CuAu5 [Cmmm, No. 65] was studied in HSE06, where its DOS near EF (about ±0.2 eV) equals 0.218 states/eV per atom.

ScZnGa2 [R-3m, No. 166] was studied in r2SCAN, where its volume equals 18 Å³/atom.

CdZn2S3 [I-4m2] (+1.5% biaxial strain in the (001) plane) was studied in r2SCAN, where its a equals 3.960 Å, its c lattice constant equals 16.52 Å, its density equals 4.350 g/cm3, its average nearest-neighbour interatomic distance equals 2.384 Å, its shortest Zn nearest-neighbour distance equals 2.354 Å and its distance from Zn to its farthest first-shell neighbor equals 2.359 Å.

Within LDA, ordered Mg0.25Zn0.75Te [P-43m, No. 215] ((110) in-plane biaxial strain of +3%, no out-of-plane cell relaxation) is found to have a computed minimum direct band gap of 1.029 eV. In experiments on unstrained Mg0.25Zn0.75Te (alloy, F-43m), the band gap is 2.4 eV (UV-vis-NIR transmittance).

In2GaAlAs4 [R3m] was studied in SevenNet-l3i5 (machine-learned potential), where its volume equals 27 Å³/atom.

Nb2VS3 [R32, No. 155] was studied in LDA, where its DOS near EF (about ±0.4 eV) equals 0.662 states/eV per atom and its ΔH_mix relative to NbS (P-6m2) and VS (P-6m2) equals 27.82 meV atom⁻¹.

PdCu3 [I4/mmm, No. 139] was studied in PBEsol, where its DOS near EF (about ±0.2 eV) equals 0.336 states/eV per atom, its average Fermi velocity equals 7.784 10⁵ m/s, its direction-averaged Drude plasma frequency equals 7.041 eV, its Drude ħω_p (ab-plane component) equals 6.821 eV, its ωp ∥ c equals 7.462 eV and its mean ρ0 × λ over crystal directions equals 8.636 10⁻¹⁶ Ω m².

TlMgScCl6 [P312, No. 149] was studied in HSE06, where its Debye temperature ΘD from the average sound velocity equals 174.6 K.

Within LDA, Sr3Al2As4 [C2/c, No. 15] ((100) in-plane biaxial strain of +1.5%, no out-of-plane cell relaxation) is found to have a computed minimum direct band gap of 1.069 eV.

TiTaWAl [F-43m, No. 216] was studied in HSE06, where its VRH shear modulus G equals 79.05 GPa, its E_Hill equals 208.9 GPa, its elastic constant C11 equals 257.2 GPa, its elastic constant C12 equals 163.7 GPa, its elastic constant C44 equals 112.4 GPa and its isotropic Poisson ratio (VRH) equals 0.321.

Within mBEEF, ordered Si0.125Ge0.875O2 [P1, No. 1] (remark: doubtful: it includes the strain energy of another functional's geometry) is found to have a ΔH_mix relative to SiO2 (C2/c) and GeO2 (C2/c) of 5.998 meV atom⁻¹.

Within r2SCAN, Ti5Cr [P-1, No. 2] (remark: without LO-TO splitting) is found to have an ω_max(Γ) of 268 cm^-1.

Within r2SCAN, Cs2AcLaSeS3 [Pm, No. 6] (remark: without LO-TO splitting) is found to have an ω_max(Γ) of 235 cm^-1.

Within r2SCAN, SrCaSn2Te3S [Pm, No. 6] (remark: doubtful) is found to have a conduction-band effective mass of 0.31 m0.

Within PET-OMAD-S (machine-learned potential), ZnTl2Se4 [P-42m, No. 111] is found to have an elastic constant C44 of 26.07 GPa, an isotropic Poisson ratio (VRH) of 0.283, a longitudinal sound speed in the polycrystalline material of 2.856 km s⁻¹, a transverse elastic wave velocity in the polycrystal of 1.570 km s⁻¹ and a Debye temperature ΘD from the average sound velocity of 172.5 K.

CaCu2In [P4/mmm] was studied in vdW-DF-cx, where its volume equals 19 Å³/atom.

Within PBEsol, spinel MgAl2Se4 is found to have a low-frequency dielectric constant of 12.

CaCuNiP2 [I-4m2, No. 119] was studied in BLYP, where its DOS near EF (about ±0.2 eV) equals 0.301 states/eV per atom.

Pd5PtSn2 [I4/mmm, No. 139] was studied in revTPSS, where its DOS near EF (about ±0.4 eV) equals 0.410 states/eV per atom.

Within r2SCAN, Pb2Hg2Se3Te [P3m1, No. 156] is found to have a density of 6.904 g/cm3, an average nearest-neighbour interatomic distance of 2.805 Å, an a of 4.410 Å, a c lattice constant of 16.85 Å and an average Pb-site bond length (4 nearest neighbors) of 3.043 Å.

Within r2SCAN+SOC, AgSn2 [Fm-3m] (-0.8% biaxial strain in the (111) plane) (remark: doubtful) is found to have a DOS near EF (about ±0.2 eV) of 0.478 states/eV per atom and an average Fermi velocity of 10.50 10⁵ m/s.

Ti4Cr [I4/m, No. 87] (biaxially strained by -1.5% in the (001) plane) was studied in PBEsol, where its lowest zone-centre optic mode frequency (negative when imaginary) equals 50.66 cm^-1.

Mg3Sc6Hf2Ti [Cmmm] was studied in optB86b-vdW, where its volume equals 22 Å³/atom.

Within TM, Li2TaBiO6 [R3, No. 146] is found to have a volume of 11 Å³/atom.